LAK gives PbSiGe2 in P3m1 a D(E) averaged from about 0.2 eV below to about 0.2 eV above EF of 0.151 states/eV per atom and a ⟨vF⟩ of 3.988 10⁵ m/s.
GGA-PBEsol gives Pd3Mg2O8 in P6_3mc a mean atomic volume of 11.0 Å³ per atom.
GGA-PBE gives ordered Sn0.5Ge0.4Si0.1 in R3m an a of 4.363 Å, a cell parameter along the c axis of 54.24 Å, a mass density of 5.082 g/cm^3 and an average distance from each atom to its closest neighbor of 2.633 Å.
GW (G0W0@PBE) predicts that zinc telluride (ZnTe) in F-43m has a calculated smallest valence-to-conduction band gap at the same k-point of 1.751 eV. Measurements on it find a band gap of 2.2 eV (approximate).
r²SCAN+D3(BJ)-ATM predicts that cubic strontium dichloride (-2% isotropic strain within the (001) plane) (remark: without LO-TO splitting) has a highest-frequency Γ mode without LO–TO splitting of 203 cm^-1.
EAM (force field) predicts that Ni5Fe2 in R-3m (+1.5% (11-20) biaxial strain, out-of-plane dimension fixed) has a total energy per atom referenced to zero strain of 6.692 meV atom⁻¹ and a mean in-plane normal stress in the tension-positive convention of 6.024 GPa.
GGA-PBE gives rock-salt LuS in Fm-3m a mass density of 8.841 g/cm^3, an average distance from each atom to its closest neighbor of 2.689 Å, an a of 5.378 Å and a mean distance between the sulfur site and the 6 closest atoms of 2.689 Å. Experimentally, it has a = 5.35 Å (cubic).
GGA-PBEsol gives Th in Fm-3m (started as I4/mmm) (remark: doubtful) a ΔE vs. FCC of -19.45 meV atom⁻¹.
PET-OMAD-S (machine-learned potential) predicts that Mg2AuNi in P4/mmm (-0.5% isotropic strain within the (110) plane) (remark: doubtful: it relaxed to a cell whose proportions differ from the given one's by over 8%) has a total energy per atom referenced to zero strain of 0.129 meV atom⁻¹ and a mean in-plane normal stress in the tension-positive convention of -0.270 GPa.
PW91 gives an atomically thin sheet of NbLuSe4 a D(E) averaged from about 0.2 eV below to about 0.2 eV above EF of 0.158 states/eV per atom.
PET-OMat-S (machine-learned potential) gives Mg2Li in P-62m a bulk modulus B of 28 GPa.
RPBE predicts that TaW7 in C2/m has a formation energy from the elements of -0.05 eV atom⁻¹.
PET-MAD-S 1.6+D3(BJ) (machine-learned potential) predicts that ordered SnS0.5Se1.5 in P3m1 has a bulk modulus B of 37 GPa.
GGA-PBEsol gives Cu2La2SrO6 in I4/mmm an a of 3.826 Å, a cell parameter along the c axis of 19.69 Å, a mass density of 6.780 g/cm^3, an average distance from each atom to its closest neighbor of 2.116 Å, a min. O–1NN distance of 1.913 Å and a maximum first-shell bond length around oxygen of 2.302 Å. As measured, Cu2La2SrO6 (I4/mmm) has a = 3.865, c = 19.941 Å.
r²SCAN predicts that NbVSe4 in Cmmm has a calculated band gap of 0.00 eV.
GW (G0W0@PBE) predicts that rhombohedral germanium(II) selenide in R3m (remark: doubtful: the step to a band edge, which was taken from another method's bands, may not hold here) has a calculated smallest valence-to-conduction band gap at the same k-point of 0.227 eV. Experiment gives GeSe (Pnma) a smallest direct gap of 1.15 eV (single crystal, room-temperature absorption).
GGA-PBEsol predicts that NbAlP2Cl2 in P2/m has a formation energy from the elements of -0.51 eV atom⁻¹.
GGA-PBEsol predicts that NaLiSe2 in P63/mmc (on the lattice of NaLiS2) has an average distance from each atom to its closest neighbor of 2.602 Å and a mean distance between the Se site and its first-shell neighbors of 2.463 Å.
GW (G0W0@LDA) gives B1 lithium chloride (+2% (001) biaxial strain, out-of-plane dimension fixed) a calculated band gap of 8.94 eV. When unstrained LiCl (NaCl structure, Fm-3m) is measured, the band gap is 9.4 eV.
LDA gives ordered Ge0.25Si0.75 in R3m (+1.5% isotropic strain within the (0001) plane) a frequency of the lowest Γ-point optical mode (negative values denote imaginary frequencies) of 95.17 cm^-1.
GGA-PBEsol predicts that Ti2GaTlS6 in Pmm2 (under uniaxial strain of -0.5% in the [100] direction) has a maximum first-shell bond length around titanium of 2.580 Å and a strain averaged over the two transverse directions of 0.217 %.
GGA-PBE predicts that PbSi3C4 in P3m1 (remark: without LO-TO splitting) has a highest-frequency Γ mode without LO–TO splitting of 878 cm^-1.
CHGNet 0.3.0 (machine-learned potential) predicts that GaGeSbSe4 in I-4m2 (at 3 GPa) has a mean atomic volume of 23.7 Å³ per atom.
GGA-PBE gives LiPbOF in P4/nmm an orientationally averaged effective hole mass (harmonic average) of 1.206 m_e.
PET-OMat-S (machine-learned potential) gives NaSbSeTe in P3m1 (remark: doubtful: it relaxed to a cell whose proportions differ from the given one's by over 8%; without LO-TO splitting) a highest-frequency Γ mode without LO–TO splitting of 192 cm^-1.
r²SCAN+rVV10 predicts that Sc2Pt8SnSb in R3m (at 3 GPa) (remark: doubtful: the average over energy may be far from the value at the Fermi level itself, and can even change the other way) has a D(E) averaged from about 0.4 eV below to about 0.4 eV above EF of 0.402 states/eV per atom.
GGA-PBEsol gives NiTmAs in F-43m (keeping the TmNiSb lattice) a calculated band gap of 0.00 eV.
PET-MAD-S 1.6+D3(BJ) (machine-learned potential) gives BiCuAsCl in P3m1 a stiffness matrix element C11 of 61.32 GPa, a stiffness matrix element C12 of 24.12 GPa, a stiffness matrix element C13 of 7.43 GPa, a stiffness matrix element C33 of 37.60 GPa and a stiffness matrix element C44 of -9.69 GPa.
BLYP gives h-tungstia in P6/mmm a calculated smallest valence-to-conduction band gap at the same k-point of 1.233 eV. Experimentally, WO3 (P21/c) has a smallest direct gap of 3.5 eV (direct optical gap, photoelectrochemical).
GGA-PBE gives FeCoPtNi in Pmmm (-0.8% uniaxial strain along [001]) a D(E) averaged from about 0.2 eV below to about 0.2 eV above EF of 0.684 states/eV per atom, an electron spin polarization in an energy window around EF of -41.07 % and a max. atomic spin moment ms of 2.886 Bohr magnetons.
EAM (force field) predicts that Ni6PtFe in P4/mmm (under uniaxial strain of +3% in the [110] direction) has a total energy per atom referenced to zero strain of 4.638 meV atom⁻¹ and a uniaxial normal stress (compression negative) of 4.004 GPa.
MACE-MPA-0 (machine-learned potential) gives IrMo in R-3m a mean atomic volume of 15.0 Å³ per atom. In experiments on IrMo (Pmma), the volume is 14.64 Å³/atom (diffraction).